Computed values

Sc3AlN (space group Pm-3m) by r²SCAN+rVV10 => volume 17.0 A^3/atom
hexagonal Zr$_{5}$CuBi$_{3}$ (space group P6$_{3}$/mcm) by r2SCAN => volume 21.9 A^3/atom [observed: volume 22.81 Å³/atom (293 K, diffraction)]